Calculations on IrCrLiO4 [P4_322] with DFT-r2SCAN yield a largest spin moment on one atom of 2.280 μB. Calculations on HfAl2CaO6 [R32] with MACE-MPA-0 (machine-learned potential) (remark: without LO-TO splitting) yield a highest zone-center phonon of 777 cm-1. With DFT (LDA), we obtain for In2TeSe [P-6m2] ((0001) biaxial strain, ε = +4.5%) an energy relative to the unstrained cell of 25.75 meV/atom and a mean in-plane stress, positive in tension of 2.731 GPa. Calculations on tetragonal perovskite TiPbO3 ((100) biaxial strain, ε = -2.4%) with GW (G₀W₀@PBE) yield a theoretical smallest direct gap of 4.238 eV. With MACE-MPA-0 (machine-learned potential), we obtain for Cu2BiPS2 [I4/mmm] a formation energy of 0.03 eV/atom. With DFT-PBEsol, we obtain for Mg4Si3GeN8 [P1] a theoretical band gap of 3.68 eV. Calculations on InLiO2 [I4_1/amd] (P = 10 GPa) with HSE06@PBE yield a theoretical band gap of 3.66 eV. When InLiO2 (tetragonal, I41/amd) at ambient pressure is measured, the band gap is 4.0 eV (powder, UV-vis diffuse reflectance). With DFT-PBE, we obtain for Mn2CdZnO4 [P4/mmm] (remark: not the ground state) a volume of 11.7 Å³/atom. With DFT-r2SCAN, we obtain for Nb2AgNaO6 [R3] a density of 5.649 g/cm³, a mean distance to the nearest neighbour of 1.995 Å, a lattice constant a of 5.515 Å, a lattice constant c of 13.82 Å and a mean distance from the Ag site to its 6 nearest neighbours of 2.557 Å. Calculations on Ge2As2Te5 [P-3m1] (+3% uniaxial strain along [11-20]) with rev-vdW-DF2 yield a lattice constant a of 4.165 Å, a lattice constant c of 16.43 Å, a density of 6.172 g/cm³, a mean distance to the nearest neighbour of 2.915 Å, a shortest distance from Ge to its first shell of neighbours of 2.959 Å and a longest distance from Ge to its first shell of neighbours of 3.004 Å. In the lab, unstrained Ge2As2Te5 (trigonal, P-3m1) shows a = 4.084, c = 17.01 Å and a density of 6.3 g/cm³ (X-ray density). With rev-vdW-DF2, we obtain for AlB3N4 [Pmm2] (P = 0.5 GPa) (remark: doubtful) an electron effective mass of 0.73 m_e. With SevenNet-l3i5+D3(BJ) (machine-learned potential), we obtain for LiAsO2 [R-3m] a volume of 10.3 Å³/atom. Calculations on Mg3SSe2 [Imm2] with DFT-PBEsol yield a bulk modulus of 51 GPa. Calculations on FeCdSeTe [Pmmm] (with the lattice vectors of CdFeSTe) with DFT-PBEsol yield a mean distance to the nearest neighbour of 2.693 Å and a mean distance from the Se site to its 6 nearest neighbours of 2.736 Å. With DFT-PBEsol, we obtain for ScRuBi2O6 [R3] (with the lattice vectors of Bi2RuFeO6) a magnetic moment of 0.10 μB/atom. Calculations on B2NP [P-6m2] with DFT (LDA) yield an electron effective mass of 0.08 m_e. With DFT-PBEsol, we obtain for SnZrSr2O6 [Amm2] a density of 5.795 g/cm³, a mean distance to the nearest neighbour of 2.189 Å, a lattice constant a of 8.155 Å, a lattice constant b of 5.813 Å, a lattice constant c of 5.817 Å and a mean distance from the Sn site to its 4 nearest neighbours of 2.033 Å. Calculations on GeSi5 [Cm] ((001) biaxial strain, ε = +1.2%) with PBE0@PBE yield a theoretical band gap of 1.56 eV. With GFN1-xTB (tight binding), we obtain for SnGe5Si2 [P3m1] (P3m1 order with 20% unlike pairs) a volume of 24.5 Å³/atom. With DFT-PBE, we obtain for Al2ScYO6 [P2_1/c] an electron effective mass of 0.50 m_e. Calculations on InBN2 [R3m] with DFT-PBE yield a hole mass (harmonic mean over directions) of 0.308 m_e. Calculations on CoMn3O4 [R-3m] with DFT-PBEsol yield a density of states within about 0.2 eV of the Fermi level of 0.733 states/eV per atom, a spin polarisation near the Fermi level of -10.17 % and a largest spin moment on one atom of 3.792 μB. Calculations on B4 MgS ((0001) biaxial strain, ε = +0.8%) with DFT-PBEsol (remark: without LO-TO splitting) yield a highest zone-center phonon of 335 cm-1. In experiments on unstrained MgS (Fm-3m), the highest zone-centre phonon is 240 cm⁻¹ (infrared spectroscopy). Calculations on Ti2FeS4 [C2/m] ((001) biaxial strain, ε = +2%) with DFT-PBEsol yield an energy relative to the unstrained cell of 8.579 meV/atom and a mean in-plane stress, positive in tension of 4.774 GPa. Calculations on BiLi6As [P4/mmm] with DFT (LDA) yield a volume of 15.7 Å³/atom. With DFT (LDA), we obtain for ScHf5 [P-62m] (at 3 GPa) a density of states within about 0.2 eV of the Fermi level of 0.652 states/eV per atom. With PBE+D3(BJ), we obtain for ReMoS4 [P-6m2] (P = 1 GPa) a lattice constant a of 3.124 Å, a lattice constant c of 11.81 Å, a density of 6.824 g/cm³, a mean distance to the nearest neighbour of 2.395 Å, a shortest distance from Mo to its first shell of neighbours of 2.395 Å and a longest distance from Mo to its first shell of neighbours of 2.395 Å. With PBE+D3(BJ), we obtain for Al2SeS [P-6m2] (-3.6% biaxial strain in the (0001) plane, other dimensions held) a static dielectric constant of 8.7. With DFT-PBE, we obtain for BiLiCs2Br6 [Fm-3m] an electron effective mass of 0.50 m_e. With PET-OMat-S (machine-learned potential), we obtain for Al2AsSb [P3m1] (-1% biaxial strain in the (0001) plane) a volume of 26.4 Å³/atom. Calculations on InH2F [P4/mmm] with DFT-PBE yield a lattice constant a of 3.795 Å, a lattice constant c of 4.348 Å, a density of 3.602 g/cm³ and a mean distance to the nearest neighbour of 1.967 Å. With HSE06@PBE, we obtain for PtHfS4 [P2/m] a theoretical smallest direct gap of 1.780 eV.